DFT results

brownmillerite-type Ca2Al2O5, silver replacing aluminum (Ag_Al) (6-fold site), Ag doping level: 25% | HISS (remark: doubtful) | calculated largest Eg near the Fermi energy 2.878 eV
CuBO2 (No. 122), lead replacing boron (Pb_B), on 1 of 10 sublattice sites | DD-RSH-CAM | calculated largest Eg near the Fermi energy 2.511 eV | total spin moment per cell 1 μ_B | largest atomic spin magnetic moment 0.148 μ_B
K6InTe4Cl (No. 186), bismuth replacing tellurium (Bi_Te) (4-fold site), on 1 of 16 sublattice sites | PBEsol | calculated largest Eg near the Fermi energy 1.399 eV | calculated gap between the highest occupied and lowest unoccupied levels 0.000 eV
InGaZnO4 (No. 160), thallium replacing zinc (Tl_Zn), on 1 of 4 sublattice sites | PBEsol | calculated largest Eg near the Fermi energy 0.798 eV | calculated gap between the highest occupied and lowest unoccupied levels 0.000 eV [lab value: undoped InGaZnO4 (R-3m): band gap = 3.27 eV (powder, optical gap)]
ordered Mg0.5Zn0.5In2O4 (No. 160), neutral oxygen vacancy (V_O) (next to 3 In and 1 Zn), calculated in a cell of 28 atoms | r²SCANh | calculated largest Eg near the Fermi energy 1.019 eV | calculated gap between the highest occupied and lowest unoccupied levels 1.019 eV
cooperite (PtS), niobium replacing platinum (Nb_Pt), on 1 of 16 sublattice sites | HSE06 (remark: doubtful: the moment doesn't fit the electron count, so bands are partly filled on this k-mesh) | calculated largest Eg near the Fermi energy 0.482 eV | calculated gap between the highest occupied and lowest unoccupied levels 0.000 eV | total spin moment per cell 2 μ_B | largest atomic spin magnetic moment 1.242 μ_B [lab value: PtS (tetragonal, B17, P42/mmc): band gap = 0.64 eV (polycrystal, thermal gap, p-type)]
Rb2CaZnF6 (No. 225), oxygen replacing fluorine (O_F), on 1 of 24 sublattice sites | r2SCAN | calculated largest Eg near the Fermi energy 5.268 eV | calculated gap between the highest occupied and lowest unoccupied levels 0.000 eV
Ga3BP4 (No. 115), cadmium replacing gallium (Cd_Ga) (site 2 of 2), on 1 of 12 sublattice sites | RS-DDH | calculated largest Eg near the Fermi energy 0.648 eV | calculated gap between the highest occupied and lowest unoccupied levels 0.000 eV
K2Mg2Si2O7 (No. 162) | HSE06 | calculated largest Eg near the Fermi energy 7.057 eV | calculated gap between the highest occupied and lowest unoccupied levels 7.057 eV
BaZrAs2O8 (No. 147), germanium replacing arsenic (Ge_As), on 1 of 6 sublattice sites | r²SCAN+D3(BJ) | calculated largest Eg near the Fermi energy 4.738 eV | calculated gap between the highest occupied and lowest unoccupied levels 0.000 eV
ZrW2O8, sulfur replacing oxygen (S_O) (1-fold site) in a sheet, on 1 of 24 sublattice sites | HSE12s | calculated largest Eg near the Fermi energy 3.849 eV | calculated gap between the highest occupied and lowest unoccupied levels 3.849 eV
ordered Mg0.25Zn0.75S0.5Se0.5 (No. 156) | HSE06 | calculated largest Eg near the Fermi energy 2.534 eV | calculated gap between the highest occupied and lowest unoccupied levels 2.534 eV
ordered In0.2Ga0.8As (No. 119) | HSE06 | calculated largest Eg near the Fermi energy 1.014 eV | calculated gap between the highest occupied and lowest unoccupied levels 1.014 eV [lab value: In0.2Ga0.8As (alloy, F-43m): band gap = 1.13 eV (film, 300 K, direct; epitaxial single crystal on (100) GaAs, n = 1e17-1e18 cm-3, electroreflectance)]
Ra2ZrSnO6 (No. 225), neutral radium on the zirconium site (Ra_Zr), calculated in a cell of 40 atoms | PBEsol | calculated largest Eg near the Fermi energy 3.225 eV | calculated gap between the highest occupied and lowest unoccupied levels 0.000 eV
Mg5VO6 (C2/m) | HSE06 | calculated largest Eg near the Fermi energy 3.059 eV | calculated gap between the highest occupied and lowest unoccupied levels 3.059 eV | largest atomic spin magnetic moment 2.393 μ_B
CaTl2HgF6 (No. 1), neutral fluorine vacancy (V_F) (site 5 of 6), calculated in a cell of 30 atoms | r2SCAN | calculated largest Eg near the Fermi energy 1.484 eV | calculated gap between the highest occupied and lowest unoccupied levels 0.467 eV